| compound | space group | case | theory | remark | result | lab value |
|---|---|---|---|---|---|---|
| cubic CsRbNaYCl6 | F-43m | -0.8% equibiaxial strain in (001) | r²SCAN | - | ΔE vs. the undeformed cell 0.979 meV atom⁻¹; avg. in-plane stress (+ = tension) -0.447 GPa | - |
| zinc-blende SiSn | - | - | GGA-PBEsol | - | atomic volume 27.0 A^3/atom | - |
| MnCoFe2 | P4/mmm | -0.75% uniaxial strain along [001] | GGA-PBEsol | - | mean lateral strain ε_lat 0.319 % | - |
| spinel cadmium aluminate | - | at 4 GPa | HSE | - | atomic volume 10.3 A^3/atom | - |
| tetragonal niobium pentafluoride | P4/n | - | vdW-DF | - | atomic volume 14.2 A^3/atom | NbF5 (C2/m): volume = 14.72 Å³/atom (diffraction) |
| monoclinic PdPtCu2O4 | P2/m | ε_[001] = -3%, uniaxial | GGA-PBEsol | - | n(193 nm) 1.059; extinction coefficient at 193 nm 1.216 | - |
| monoclinic MgCdSn4O6 | Pm | - | GGA-PBEsol | - | atomic volume 17.4 A^3/atom | - |
| Ni5BiIn9 | P31m | - | r²SCAN+rVV10 | - | atomic volume 19.6 A^3/atom | - |
| rhombohedral Sn4ZnSeTe4 | R3m | - | GGA-PBEsol | - | atomic volume 28.4 A^3/atom | - |
| monoclinic W2Pt2S3Se5 | Pm | - | DFT-LDA | - | D(E) averaged from about 0.4 eV below to about 0.4 eV above E_F 0.234 states/eV per atom | - |
| orthorhombic HfAlGe | Cmcm | +1.5% (001) biaxial strain, out-of-plane dimension fixed | r²SCAN | - | D(E) averaged from about 0.2 eV below to about 0.2 eV above E_F 0.402 states/eV per atom; ΔE vs. the undeformed cell 5.722 meV atom⁻¹; avg. in-plane stress (+ = tension) 3.478 GPa | - |
| L12 TiPd3 | Pm-3m | - | DFT-LDA | doubtful: the average over energy may be far from the value at the Fermi level itself, and can even change the other way | D(E) averaged from about 0.2 eV below to about 0.2 eV above E_F 0.534 states/eV per atom; Fermi-surface average of v_F 2.145 10⁵ m/s | - |
| orthorhombic Rb3TlNa2Li2Te4 | Fmm2 | - | B3LYP | - | computed energy band gap 3.23 eV | - |
| SiBi4Se7 | P-3m1 | - | r²SCAN+rVV10 | - | cell length a 4.091 angstrom; cell length c 22.77 angstrom; calculated density 7.128 g cm⁻³; average nearest-neighbor distance 2.847 angstrom; shortest Si–neighbor distance in the first coordination shell 2.783 angstrom; longest center-to-vertex distance in the Si coordination polyhedron 2.783 angstrom | - |
| trigonal Cd3ZnSSe3 | P3m1 | - | r²SCAN | - | computed energy band gap 1.06 eV | - |
| bcc tungsten | - | - | r²SCAN | - | cell length a 3.173 angstrom; calculated density 19.12 g cm⁻³; average nearest-neighbor distance 2.748 angstrom; shortest W–neighbor distance in the first coordination shell 2.748 angstrom; longest center-to-vertex distance in the W coordination polyhedron 2.748 angstrom | a = 3.158 Å (bcc, 298 K), density = 19.3 g/cm³ (bulk) |